rhombohedral W₂SrBa₂O₉ (R3̄m, rhombohedral), [11̄00]–[0001] shear strain: +1.12%
functional: SCAN0
calculated E_gap: 5.12 eV

tetragonal SnGa₄As₂Se (I4̄2m, tetragonal)
functional: HSE06 hybrid DFT
calculated E_gap: 0.82 eV

Al3Cu2Ni (Imma)
functional: BEEF-vdW
calculated E_gap: 0.00 eV

orthorhombic Al₅GaP₆ (C222, orthorhombic)
functional: r2SCAN meta-GGA
calculated E_gap: 1.92 eV

cubic PbSe₂ (Pa3̄, cubic), +2.4% equibiaxial strain in (111), other strain components zero
functional: GLLB-SC
calculated E_gap: 1.19 eV

trigonal Ag₂Cd₂CaBa (P3̄m1, trigonal), constrained to the BaCaAu₂Ag₂ lattice
functional: WC
calculated E_gap: 0.00 eV

LiC2O2 (C2/m), +2% biaxial strain in the (010) plane, other dimensions held
functional: HISS
calculated E_gap: 4.23 eV

trigonal ordered Cd₀.₂₅Zn₀.₇₅S (P3m1, trigonal)
functional: HISS+SOC
calculated E_gap: 3.18 eV
measured: Cd0.25Zn0.75S (alloy, P63mc): band gap = 3.2 eV (film, optical absorption)

LiBrF6 (R-3m)
functional: HSE06 hybrid DFT
remark: doubtful: two programs disagree under PBEsol
calculated E_gap: 4.80 eV

tetragonal Ga₇As₆N (I4̄m2, tetragonal)
functional: HISS
calculated E_gap: 1.25 eV

tetragonal ZnAgHf (P4/nmm, tetragonal)
functional: HSE06 hybrid DFT
calculated E_gap: 0.00 eV

monoclinic In₂TlRbCl₄ (P2/m, monoclinic), +2.4% isotropic strain within the (010) plane
functional: DFT (PBEsol)
calculated E_gap: 1.88 eV

orthorhombic Pt₃W (Pmmm, orthorhombic)
functional: optB86b-vdW
calculated E_gap: 0.00 eV

hexagonal GeO₂
functional: LDA+U
calculated E_gap: 3.17 eV
measured: band gap = 6.6 eV (hexagonal, quartz type)

ScPtNiIn (I-4m2)
functional: HSE06 hybrid DFT
calculated E_gap: 0.00 eV

trigonal ScAcTeO₆ (P312, trigonal)
functional: DFT (PBEsol)
calculated E_gap: 2.93 eV

tetragonal SnCaTe₂ (P4/mmm, tetragonal)
functional: HSE06 hybrid DFT
calculated E_gap: 0.65 eV

orthorhombic Sn₃O₄ (Pbam, orthorhombic), constrained to the Pb₃O₄ lattice
functional: MS-PBEl
calculated E_gap: 0.87 eV
measured: unstrained Sn3O4 (phase not stated): band gap = 2.9 eV (approximate value)

monoclinic CoAuAg₂O₄ (Pm, monoclinic), constrained to the Na₂AuCoO₄ lattice
functional: r2SCAN meta-GGA
calculated E_gap: 0.76 eV

rhombohedral ZnHg₂Cd₂S₅ (R3m, rhombohedral)
functional: DFT (PBEsol)
calculated E_gap: 0.19 eV

tetragonal Ga₄BP₅ (I4̄m2, tetragonal)
functional: HSE06 hybrid DFT
calculated E_gap: 1.41 eV

rhombohedral ZnFeY₂O₆ (R3̄, rhombohedral), constrained to the La₂FeZnO₆ lattice
functional: r2SCAN meta-GGA
calculated E_gap: 0.00 eV

trigonal TiHfOS (P3̄m1, trigonal)
functional: HSE06 hybrid DFT
calculated E_gap: 0.00 eV

tetragonal ordered Mg₀.₂₅Cd₀.₇₅ (I4/mmm, tetragonal), constrained to the MgAg₃ lattice
functional: HSE06 hybrid DFT
calculated E_gap: 0.00 eV
measured: unstrained Mg0.25Cd0.75 (DO_19, P63/mmc): band gap = 0 eV (a metal, no gap)

monoclinic SnHgCs₂S₄ (C2, monoclinic)
functional: TPSSh
calculated E_gap: 2.73 eV

AgAl3 (Pmmm)
functional: DFT (PBEsol)
calculated E_gap: 0.00 eV

WMo3S8 (P-6m2)
functional: HSE06+D3(BJ)
calculated E_gap: 1.22 eV

monoclinic ZnMg₃Hg₂S₄Se₂ (Pm, monoclinic)
functional: r2SCANh
calculated E_gap: 1.49 eV

orthorhombic Ga₂IrSc (Cmcm, orthorhombic), under 6 GPa
functional: HSE06 hybrid DFT
calculated E_gap: 0.00 eV

orthorhombic Co₂LuGe₂ (Fmmm, orthorhombic)
functional: HSEsol
calculated E_gap: 0.00 eV

trigonal Ga₂NAs (P3m1, trigonal), +1% isotropic strain within the (0001) plane
functional: DFT-LDA
calculated E_gap: 0.00 eV

ScGe2InSeS4 (Cm)
functional: M05
calculated E_gap: 1.39 eV